Simulation summary

Task: estimate the MACE-MPA-0 (machine-learned potential) result for MgHfO3 (R3c).
Answer: volume 11.7 Å^3/atom

Task: estimate the GGA-PBEsol result for SrNiRuGe2 (F222).
Answer: volume 18.0 Å^3/atom

Q: What does PET-MAD-S 1.6 (machine-learned potential) give for In4AlAs4Sb (R3m)?
A: The volume is 28.6 Å^3/atom.

Q: What does r²SCAN give for LuScAs2O8 (I-4m2)?
A: The volume is 12.1 Å^3/atom.

Experimentally, ZrGa (I41/amd) has a volume of 19.20 Å³/atom (diffraction).
Task: estimate the LDA result for ZrGa (P4/mmm).
Answer: volume 17.7 Å^3/atom

Task: estimate the rMS-RPBEl result for Ag2CdSiSe4 (I-42m) (-1% uniaxial strain along [001]).
Answer: volume 26.2 Å^3/atom

Task: estimate the mBEEF result for TaS2F (Imma).
Answer: volume 23.0 Å^3/atom

Q: What does rVV10 give for HfZrSe2Te2 (P-3m1)?
A: The volume is 28.5 Å^3/atom.

Task: estimate the HSE result for BaLa2Ca3 (P4/mmm).
Answer: volume 45.4 Å^3/atom

Task: estimate the GGA-PBEsol result for InGa4Al3N8 (R3m).
Answer: volume 11.5 Å^3/atom

Q: What does r²SCAN give for MgZnSeS (I41md)?
A: The volume is 18.3 Å^3/atom.

Q: What does GGA-PBEsol give for Hf3PbO8 (Immm) (-1% biaxial strain in the (001) plane)?
A: The volume is 12.7 Å^3/atom.